DFT results

Pm-3m Ti3AlN(110) on F-43m zinc selenide (110)
functional: r²SCAN+rVV10 with HSE06 band edges
remark: this method failed a lab check: a barrier's change between two metals on one substrate
electron barrier: 0.848 eV
hole barrier: 1.49 eV

Fm-3m aluminum(100) on Pnma BiCuS2(001)
functional: r²SCAN+rVV10 with HSE06 band edges
remark: this method failed a lab check: a barrier's change between two metals on one substrate
electron barrier: 0.0297 eV
hole barrier: 1.17 eV

Fe3Co2Ga3 in R3m
functional: DFT (r2SCAN)
largest atomic moment: 2.93 μB
magnetisation: 1.189 T
size of the spin polarisation at Fermi level: 41 %
lead of parallel spins over the best other order: 12 meV per magnetic atom

I-43m Pd16S7(110)/Pm-3m HoMg(110)
functional: r²SCAN+rVV10
work of separation: 3.82 J/m²
shortest distance across: 2.52 Å
contact potential: 1.20 eV

I4/mmm In(110) on Fm-3m TaC(100)
functional: r²SCAN+rVV10
work of separation: 1.11 J/m²
shortest distance across: 2.66 Å
contact potential: 0.393 eV

Fm-3m rubidium hexachloroplatinate (110)/Fm-3m thulium nitride (100)
functional: r²SCAN+rVV10
work of separation: 0.447 J/m²
shortest distance across: 2.95 Å
interface dipole: 1.59 eV

Im-3m sodium(110)/I41md tantalum phosphide (101), coincidence cell 2
functional: r²SCAN+rVV10
work of separation: 1.82 J/m²
shortest distance across: 2.70 Å
contact potential: -2.67 eV

Fm-3m platinum(110)/Pnnm bismuth oxysulfide (021)
functional: r²SCAN+rVV10
shortest distance across: 2.05 Å
interface dipole: 1.17 eV

P63/mmc rhenium(0001)/R-3c chromia(0001)
functional: r²SCAN+rVV10
remark: this method failed a lab check: work of separation
work of separation: 2.67 J/m²

lead(111) on a K-terminated potassium magnesium fluoride (001) substrate
functional: r²SCAN+rVV10
remark: this method failed a lab check: a work of adhesion's change between two substrates
work of separation: 0.240 J/m²
work of adhesion (at most twice the metal's surface energy): 0.235 J/m²
contact angle: 120 degrees

P-3m1 Sb2Te(0001) on P212121 BaSiO3(001)
functional: r²SCAN+rVV10
remark: this method failed a lab check: work of separation
work of separation: 0.273 J/m²

P63/mmc boron nitride (0001)/F-43m zinc selenide (110)
functional: r²SCAN+rVV10
work of separation: 0.242 J/m²
shortest distance across: 3.41 Å
interface dipole: -0.173 eV

Im-3m niobium(110) on Fd-3m zinc aluminate (110)
functional: r²SCAN+rVV10 with HSE06 band edges
remark: this method failed a lab check: a barrier's change between two metals on one substrate
electron barrier: 1.80 eV
hole barrier: 4.24 eV

1L-PbI2/gold(111)
functional: r²SCAN+rVV10
unrelaxed work of separation: 0.395 J/m²
spacing: 3.08 Å
work function of the contact: 5.19 eV
change of vacuum level on adding the sheet: -0.789 eV

Zn(0001) on Nb2O5(100) (B-type pentoxide structure)
functional: r²SCAN+rVV10
remark: this method failed a lab check: a work of adhesion's change between two substrates
work of separation: 0.520 J/m²
work of adhesion (at most twice the metal's surface energy): 0.521 J/m²
contact angle: 95.6 degrees

Rh(001) on BeO(11−20) (wurtzite structure)
functional: r²SCAN+rVV10
remark: this method failed a lab check: a work of adhesion's change between two substrates
work of separation: 1.03 J/m²
work of adhesion (at most twice the metal's surface energy): 1.03 J/m²
contact angle: 132 degrees

TiN(001) on Ti2N(111) (anti-rutile structure)
functional: r²SCAN+rVV10
work of separation: 2.78 J/m²
work of adhesion (at most twice the metal's surface energy): 2.78 J/m²
contact angle: 56.1 degrees
spacing: 2.02 Å

Fm-3m aluminum(100)/Pnma InSbS3(001)
functional: r²SCAN+rVV10
shortest distance across: 2.26 Å
interface dipole: -0.830 eV

indium(101) on a TaN-terminated ditantalum nitride (10−11) substrate
functional: r²SCAN+rVV10
work of separation: 1.74 J/m²
work of adhesion (at most twice the metal's surface energy): 1.03 J/m²
contact angle: 0 degrees
spacing: 2.08 Å

P21/c molybdenum dioxide (100)/Pm-3m SrTl(111), coincidence cell 2
functional: r²SCAN+rVV10
work of separation: 1.59 J/m²
shortest distance across: 2.34 Å
contact potential: 1.71 eV

F-43m niobium iron antimonide (110)/Amm2 barium titanate (010)
functional: r²SCAN+rVV10
work of separation: 1.93 J/m²
shortest distance across: 1.98 Å
interface dipole: 0.842 eV

R-3m bismuth(0001) on P-3m1 AgScSe2(10-10), coincidence cell 2
functional: r²SCAN+rVV10 with HSE06 band edges
remark: this method failed a lab check: a barrier's change between two metals on one substrate
electron barrier: 0.272 eV
hole barrier: 1.08 eV

F-43m CuBr(110) on Cc Cu2GeSe3(010)
functional: r²SCAN+rVV10
work of separation: 0.630 J/m²
shortest distance across: 2.30 Å
interface dipole: -0.0712 eV

Imm2 Cu2SnTe3(010)/R3m germanium telluride (11-20)
functional: r²SCAN+rVV10
remark: this method failed a lab check: work of separation
work of separation: 0.673 J/m²

alpha-zinc molybdate
functional: hybrid DFT (HSE06)
computed least direct gap: 5.17 eV
computed band gap with spin-orbit coupling: 5.10 eV
observed: optical gap = 3.96 eV (roughly, as the cut-off of a 2 mm thickness, at an unstated temperature, by optical transmission, on a single crystal)

Pm-3n Nb3Ge(100) on Pm-3m Sr3SnO(100), fit 2
functional: r²SCAN+rVV10
work of separation: 2.45 J/m²
shortest distance across: 2.98 Å
contact potential: 0.700 eV

film of Fd-3m magnesium aluminate (100) on Fd-3m silicon(110), coincidence cell 3
functional: r²SCAN+rVV10 with HSE06 band edges
valence offset (film less substrate): -4.15 eV
conduction offset (film less substrate): 2.01 eV

Pm-3m TbHg(100) on C2/m Ga2O3(100)
functional: r²SCAN+rVV10
shortest distance across: 2.11 Å
interface dipole: -0.631 eV

8H-zinc(II) sulfide
functional: an estimate of the branch point (r²SCAN)
height of the branch point above the valence-band top: 1.54 eV

Fm-3m VN(100) on Fd-3m MgAl2O4(100)
functional: r²SCAN+rVV10 with HSE06 band edges
remark: this method failed a lab check: a barrier's change between two metals on one substrate
electron barrier: 3.22 eV
hole barrier: 4.05 eV

I-42d CuInSe2(101) on F-43m AlSb(110)
functional: r²SCAN+rVV10 with HSE06 band edges
valence offset (film less substrate): -0.285 eV
conduction offset (film less substrate): -1.10 eV

R-3c lanthanum aluminate (10-11)/R-3m gallium germanium telluride (0001), coincidence cell 2
functional: r²SCAN+rVV10
work of separation: 0.290 J/m²
shortest distance across: 3.19 Å
interface dipole: -0.0598 eV